{"formula": "MgCd4Se5", "sg": "R3m, No. 160", "case": "biaxially strained by +2.4% in the (0001) plane, cell otherwise fixed", "xc": "HISS", "calculated electronic band gap [eV]": 2.0}
{"formula": "CaVNiAs2", "sg": "I-4m2", "xc": "r2SCAN meta-GGA", "S-wave velocity of the polycrystalline material [km s⁻¹]": 2.118, "Debye characteristic temperature from elastic data [K]": 268.4}
{"formula": "BaAgF6", "sg": "R-3m, No. 166", "xc": "PET-MAD-S 1.6 (machine-learned potential)", "second-order elastic constant C11 [GPa]": 82.34, "second-order elastic constant C12 [GPa]": 43.31, "second-order elastic constant C13 [GPa]": 31.07, "second-order elastic constant C33 [GPa]": 124.8, "second-order elastic constant C44 [GPa]": 5.52}
{"formula": "Mg2Zn4TeSSe4", "sg": "C2/m, No. 12", "case": "with the lattice vectors of Mg2Cd4TeSSe4", "xc": "HISS", "calculated electronic band gap [eV]": 0.6}
{"formula": "KAuF4", "sg": "I4/mcm, No. 140", "xc": "DFT-LDA", "lowest Γ-point phonon frequency excluding acoustic modes (imaginary reported as negative) [cm-1]": 50.49}
{"formula": "BaMg2Cu2", "sg": "I4/mmm, No. 139", "xc": "HSE06 hybrid DFT", "average DOS within approximately ±0.2 eV of the Fermi level [states/eV per atom]": 0.462}
{"formula": "Fe2NiSi", "sg": "Imm2, No. 44", "xc": "DFT (PBEsol)", "average DOS within approximately ±0.4 eV of the Fermi level [states/eV per atom]": 0.862, "electron spin polarization in an energy window around EF [%]": -40.67, "highest phonon frequency at q = 0 for the cell used in the calculation [cm-1]": 340.4, "largest local spin magnetic moment μ_spin [μ_B]": 2.504}
{"formula": "Sr2GaAl", "sg": "R3m, No. 160", "xc": "optB86b-vdW+U", "remark": "doubtful", "mean Fermi speed [10⁵ m/s]": 3.049}
{"formula": "Mg2SeTe", "sg": "R-3m, No. 166", "xc": "r2SCAN+D3(BJ)", "formation energy [eV per atom]": -1.2}
{"formula": "Ga2SnPbSe2", "sg": "R3m, No. 160", "xc": "rVV10", "remark": "doubtful: the cells may differ in a second way, such as a distortion that only some of them made, so their differences needn't come from the stated change", "lowest Γ-point phonon frequency excluding acoustic modes (imaginary reported as negative) [cm-1]": 18.60}
{"formula": "Pb5SnS5Se", "sg": "P3m1, No. 156", "case": "biaxial ε∥ = +2.4%, (0001) plane", "xc": "AM05", "strain energy per atom [meV per atom]": 7.215, "mean in-plane normal stress in the tension-positive convention [GPa]": 1.849}
{"formula": "AsOBr", "sg": "P4/nmm, No. 129", "xc": "DFT-LDA", "effective mass of electrons [m0]": 0.22}
{"formula": "BaAuSn", "sg": "P-6m2, No. 187", "xc": "SevenNet-0 (machine-learned potential)", "lowest Γ-point phonon frequency excluding acoustic modes (imaginary reported as negative) [cm-1]": 34.22}
{"formula": "Sc3AsS2Se4", "sg": "Cm, No. 8", "case": "+0.75% [010] uniaxial strain", "xc": "HSE06+D3(BJ)", "remark": "without LO-TO splitting", "highest phonon wavenumber at q = 0 (without LO–TO splitting) [cm-1]": 342}
{"formula": "ZrHfCN", "sg": "I-4m2, No. 119", "xc": "DFT (PBEsol)", "average DOS within approximately ±0.2 eV of the Fermi level [states/eV per atom]": 0.229, "arithmetic mean of the Voigt and Reuss shear moduli [GPa]": 193.8, "VRH-averaged elastic modulus E [GPa]": 465.6, "second-order elastic constant C11 [GPa]": 573.5, "second-order elastic constant C12 [GPa]": 108.8, "second-order elastic constant C13 [GPa]": 106.6}
{"formula": "KNa4CuO2Se", "sg": "P4/mmm, No. 123", "xc": "MACE-MPA-0+D3(BJ) (machine-learned potential)", "lowest Γ-point phonon frequency excluding acoustic modes (imaginary reported as negative) [cm-1]": 46.85}
{"formula": "VBr2", "sg": "P-3m1", "xc": "PBEsol+DMFT", "maximum long-time d-shell magnetic moment in the paramagnetic phase [μ_B]": 2.991, "largest equal-time local magnetic moment of any d shell [μ_B]": 3.075}
{"formula": "LaCu2Ga3", "sg": "P6/mmm", "case": "+1.6% biaxial strain in the (10-10) plane", "xc": "DFT (PBEsol)", "V/N [Å3/atom]": 17}
{"formula": "LiNi2IO6", "sg": "R3, No. 146", "xc": "PBEsol+SOC", "largest local spin magnetic moment μ_spin [μ_B]": 1.438, "maximum magnitude of the site-projected orbital moment [μ_B]": 0.141}
{"formula": "K3TaS2Se2", "sg": "Fmm2, No. 42", "xc": "r2SCAN+D3(BJ)", "remark": "doubtful: it includes the strain energy of another functional's geometry", "formation energy [eV per atom]": -1.4}
{"formula": "Ti8PbGe3", "sg": "Imm2, No. 44", "xc": "r2SCAN+SOC", "remark": "doubtful: it includes the strain energy of another functional's geometry", "excess enthalpy over a mechanical mixture of P63/mmc Ti2Ge and P63/mmc Ti2Pb [meV per atom]": 22.20}
{"formula": "CsNaOsO4", "sg": "I-4, No. 82", "case": "biaxially strained by -1.5% in the (100) plane, cell otherwise fixed", "xc": "AM05", "calculated electronic band gap [eV]": 1.1}
{"formula": "ZrZnNi4", "sg": "F-43m, No. 216", "case": "pressurized to 2.5 GPa", "xc": "r2SCAN meta-GGA", "cell parameter a [Å]": 6.682, "mass density [g/cm3]": 8.712, "mean nearest-neighbor separation [Å]": 2.487, "Zn-site bond length averaged over the 16 nearest neighbours [Å]": 2.800, "expt.": "ZrZnNi4 (F-43m) at ambient pressure: a = 6.792 Å (powder, X-ray diffraction)"}
{"formula": "GaBiS4", "sg": "Cmmm, No. 65", "xc": "SevenNet-l3i5 (machine-learned potential)", "remark": "without LO-TO splitting", "highest phonon wavenumber at q = 0 (without LO–TO splitting) [cm-1]": 314}